DFT results

In4As3Sb (Cm), +0.8% uniaxial strain along [100] by DFT (PBEsol) → lattice constant a 14.65 angstrom, b-axis length 4.379 angstrom, c 7.581 angstrom, crystallographic density Dx 5.593 g/cm³, mean NN distance 2.660 angstrom, minimum distance from In to its nearest neighbors 2.622 angstrom
TiVSi4 (F222), -2% biaxial strain in the (100) plane by AM05 → computed energy band gap 0.00 eV
WTe2, 2D slab, +2% biaxial strain in its plane by Stillinger-Weber (force field) (remark: without LO-TO splitting) → maximum zone-center phonon frequency (no LO-TO splitting) 264 cm⁻¹
wurtzite GaAs by MACE-MPA-0 (machine-learned potential) → lowest zone-center optical phonon frequency (negative if imaginary) 64.32 cm⁻¹
CdTe, at 1 GPa by DFT-LDA → cell volume per atom 32.5 Å3/atom; vs observed: CdTe (F-43m) at ambient pressure: volume = 34.01 Å³/atom (diffraction)
RuNiGe4 (R-3m) by DFT (PBE) → heat of formation -0.07 eV atom⁻¹
BiScO3 (I4/mcm) by MACE-MPA-0 (machine-learned potential) (remark: without LO-TO splitting) → maximum zone-center phonon frequency (no LO-TO splitting) 706 cm⁻¹
Fe3Pt4Ni5 (Pmmm) by MACE-MPA-0 (machine-learned potential) → cell volume per atom 13.0 Å3/atom
Ir3CdN (Pm-3m) by DFT (PBE) → cell volume per atom 14.2 Å3/atom
Nb3Mn8Al (P3m1) by DFT (PBE) → cell volume per atom 12.9 Å3/atom
TiW4Ru5 (P4/mmm), +1.6% biaxial strain in the (001) plane by r2SCAN meta-GGA (remark: doubtful) → E(ε) − E(0) 9.827 meV/atom
Ge2Ga2S5 (P-3m1) by rev-vdW-DF2 → cell volume per atom 19.3 Å3/atom